DFT results

formula & symmetry & system & experimental value & functional & remark & result \\
\hline
InAlPAs & P3m1 & - & - & HSE06@PBE & - & theoretical direct gap E$_g$,dir 1.301 eV \\
MnFeCo & I4mm & +1% uniaxial strain along [100] & - & PBE & - & magnetic moment 2.06 μ_B/atom \\
ScGaO$_3$ & Cm & on the lattice of InGaO3 & - & HSEsol & - & theoretical direct gap E$_g$,dir 4.405 eV \\
Mn$_2$PAsS$_6$ & - & ultrathin sheet & - & PBE & doubtful & electron affinity χ 4.64 eV \\
NbVN2 & P-6m2 & - & - & PET-OMAD-S (machine-learned potential) & - & E − E(P$\bar{6}$ ordering) 4.074 meV atom⁻¹ \\
Ruddlesden-Popper Sr$_2$TiO$_4$ & - & at 15 GPa & - & rigid-ion Morse (force field) & - & lowest optical phonon frequency at Γ (imaginary shown as negative) 123.0 cm⁻¹ \\
ScInGa$_2$O$_6$ & R3 & -1.2% uniaxial strain along [1-100] & - & PBE & - & theoretical band gap 2.86 eV \\
Cr$_{10}$In$_2$SnGe$_3$ & Fmm2 & - & - & PBE & - & cell volume per atom 15.2 A^3/atom \\
CoPd & P3m1 & - & CoPd (alloy, Fm-3m): ordered moment = 2 μB (for Co, neutron diffuse scattering) & r²SCAN & - & DOS near E$_F$ (about ±0.2 eV) 0.796 states/eV per atom; spin polarization near the Fermi level -66.82 %; largest atomic spin magnetic moment 2.183 Bohr magnetons \\
BaSrPb$_2$O$_6$ & P4/mmm & - & - & MACE-MPA-0 (machine-learned potential) & - & stiffness matrix element C44 38.41 GPa; Poisson's ratio (Voigt–Reuss–Hill average) 0.287; speed of sound (longitudinal, polycrystalline) 4.810 km s⁻¹; transverse wave speed c$_T$ in a polycrystalline solid 2.627 km s⁻¹; θ$_D$ from elastic constants 345.5 K \\
MgRuP$_2$ & R3m & at 3 GPa & - & PBEsol & - & DOS near E$_F$ (about ±0.2 eV) 0.830 states/eV per atom; Fermi-surface average of v$_F$ 3.542 10⁵ m/s \\
rutile-type ZrO$_2$ & P4$_2$/mnm & - & ZrO2 (P21/c): band gap = 5.5 eV & PBE0@PBE & - & theoretical band gap 6.31 eV \\
Ca$_2$ZnGe & Fmmm & - & - & PBE+D3 & - & cell volume per atom 23.0 A^3/atom \\
CrCo$_2$ & I4/mmm & - & - & MEAM (force field) & - & cell volume per atom 11.2 A^3/atom \\
GaAl5P3As3 & P3m1 & +1% biaxial strain in the (0001) plane & - & r²SCAN+rVV10 & - & reciprocal of the direction-averaged inverse hole effective mass 0.304 m_e \\
SrTiGeO$_5$ & P2$_1$/c & - & - & PBEsol & doubtful & reciprocal of the direction-averaged inverse hole effective mass 2.665 m_e \\
zinc-blende AlAs & F-43m & -1.5% biaxial strain in the (110) plane & - & PET-OMAD-S (machine-learned potential) & - & strain energy 4.579 meV atom⁻¹; average in-plane stress (σ$_{xx}$ + σ$_{yy}$)/2 (tensile > 0) -2.126 GPa \\
Sn$_3$SiO$_8$ & Pmmm & +1% biaxial strain in the (010) plane & - & r²SCAN+rVV10 & - & electron effective mass m* 0.21 m_e \\
InSbO2Se2 & Cmmm & - & - & PBE & - & E$_{form}$ -0.61 eV per atom \\
TaWCo$_6$ & P4/mmm & - & - & PBEsol & - & E$_{form}$ -0.16 eV per atom \\
Ni$_3$Sn$_2$Sb$_2$ & Cm & - & - & PBEsol & - & DOS near E$_F$ (about ±0.2 eV) 0.413 states/eV per atom \\
InGaAlSb3 & Imm2 & - & - & PBEsol & - & lowest optical phonon frequency at Γ (imaginary shown as negative) 41.43 cm⁻¹ \\
Sn$_2$Ge$_2$SeS$_2$Te & Pm & - & - & GW (G0W0 from PBE) & - & theoretical band gap 0.64 eV \\
Ta$_2$Nb$_3$VN$_6$ & P3m1 & +1% uniaxial strain along [1-100] & - & PBEsol & - & cell volume per atom 10.4 A^3/atom \\